DFT results

compound; symmetry; system; functional; remark; result; measured
ZrGeO4; Cmmm; -2.25% biaxial strain in the (010) plane; MACE-MPA-0 (machine-learned potential); -; volume 11.1 Å³/atom; unstrained ZrGeO4 (I41/a): volume 10.41 Å³/atom (diffraction)
O4 Ra3 Se2 Sr3; P-1; on the lattice of Ra3Sr3S2O4; HSE; -; calculated smallest valence-to-conduction band gap at the same k-point 3.082 eV; -
BiGaF6; R-3; -1% biaxial strain in the (11-20) plane; GGA-PBEsol; without LO-TO splitting; ω_max(Γ) 573 cm⁻¹; -
ordered Hg0.5Zn0.5Se0.75Te0.25; Cm; +2.4% biaxial strain in the (001) plane, other dimensions held; r²SCAN; without LO-TO splitting; ω_max(Γ) 192 cm⁻¹; -
Ba1 Br1 Cl1 H4 O2; Cm; -; MS1; -; effective mass of electrons 0.53 mₑ; -
2H-GeC; -; -; PET-MAD-S 1.6 (machine-learned potential); -; energy relative to the R3m phase 17.22 meV per atom; -
As1 Zr2; I4/mmm; -2% uniaxial strain along [001]; GGA-PBEsol; -; volume 18.9 Å³/atom; -
Pd1 Se1; P4_2/mmc; at 3 GPa; LDA; -; "electronic density of states near the Fermi level (within about 0.2 eV) 0.285 states/eV per atom; avg. Fermi velocity vF 2.910 10⁵ m/s"; -
Ca2La2Ru; P4/mmm; -; HSE; doubtful: it includes the strain energy of another functional's geometry; formation enthalpy -0.16 eV/atom; -
CaSn3Se4; Cmmm; -; PET-OMat-S (machine-learned potential); without LO-TO splitting; ω_max(Γ) 180 cm⁻¹; -
C1 V4; I4_1/amd; -; HSE; -; volume 11.6 Å³/atom; -
ordered In0.625Ga0.375As; R3m; -; PET-OMAD-S (machine-learned potential); -; volume 26.2 Å³/atom; -
Al2 B2 Mg1 O7; R32; -; SCAN; -; effective mass of electrons 0.51 mₑ; -
Cu1 In1 Sn2; P4/mmm; -; PET-OMat-S (machine-learned potential); -; "c44 2.73 GPa; Hill-averaged Poisson ratio 0.434"; -
Ba1 F1 Na1 S1; P4/nmm; +2.4% uniaxial strain along [001]; PBEsol+D3(BJ); -; volume 21.5 Å³/atom; -
Hf2IrCo3; R-3m; -; r²SCAN+rVV10; doubtful: the cells may be in different spin or electronic states, so their differences needn't come from the stated change; formation enthalpy -0.49 eV/atom; -
Ba1 Cd1 O6 Se2; R-3; -; r²SCAN+D3(BJ); -; direction-averaged hole mass mh (harmonic mean) 2.663 mₑ; -
In4 Pb1 Sn3; C222; -; MACE-MPA-0 (machine-learned potential); -; volume 28.1 Å³/atom; -
Cd2 Hg1 S2 Te1; I-4m2; -; r²SCAN; without LO-TO splitting; ω_max(Γ) 259 cm⁻¹; -
Cu1 Ta2 V1; P4_2/mmc; -; BEEF-vdW; -; formation enthalpy 0.18 eV/atom; -
Zn2GeS4; I-42m; -; GGA-PBEsol; -; formation enthalpy -0.62 eV/atom; -
CaZnP; C2/m; +1% uniaxial strain along [010]; PET-MAD-S 1.6+D3(BJ) (machine-learned potential); -; frequency of the lowest Γ-point optical mode (negative values denote imaginary frequencies) 108.9 cm⁻¹; -
Al1 Ca1 La1 Si1; Amm2; -; PET-OMat-S (machine-learned potential); -; maximum zone-centre vibrational frequency of the computational cell 322.9 cm⁻¹; -
Al1 Sc6 Sn1; P4/mmm; -; r²SCAN; -; "unit cell dimension a 4.467 Å; lattice parameter c 8.943 Å; density 3.866 g/cc; mean NN distance 3.125 Å"; -
In7PAs6; R3m; -; r²SCAN; -; "frequency of the lowest Γ-point optical mode (negative values denote imaginary frequencies) 25.96 cm⁻¹; direction-averaged lattice contribution to the thermal conductivity at 300 K 21.99 W/(m K); in-plane (⊥ c) lattice thermal conductivity at 300 K 22.35 W/(m K); orientation-averaged phonon thermal conductivity at 300 K for isotopically pure material 22.02 W/(m K)"; -
ordered Hf1.5Zr0.5CN; P4mm; on the lattice of Hf3TiC2N2; r²SCAN; -; electronic density of states near the Fermi level (within about 0.2 eV) 0.183 states/eV per atom; -
Ag1 Ba1 Si6; P4/mmm; -; HSE; doubtful; electronic density of states near the Fermi level (within about 0.2 eV) 0.284 states/eV per atom; -
AlIn3NP3; Cm; -; r²SCAN; -; frequency of the lowest Γ-point optical mode (negative values denote imaginary frequencies) 57.31 cm⁻¹; -
chalcopyrite CuAlS2; I-42d; +1.5% biaxial strain in the (110) plane; r²SCAN; without LO-TO splitting; ω_max(Γ) 432 cm⁻¹; unstrained CuAlS2 (I-42d): highest zone-centre phonon 446 cm⁻¹ (single crystal, 300 K, Raman scattering)
Al2 As1 In2 N3; Cmm2; at 4.5 GPa; PET-OMat-S (machine-learned potential); without LO-TO splitting; ω_max(Γ) 623 cm⁻¹; -
ordered Cd0.25Hg0.75Te; I-42m; -; Stillinger-Weber (force field); -; volume 33.8 Å³/atom; -
ordered In0.75Ga0.25P0.5As0.5; Cm; -; GGA-PBEsol; -; formation enthalpy -0.22 eV/atom; -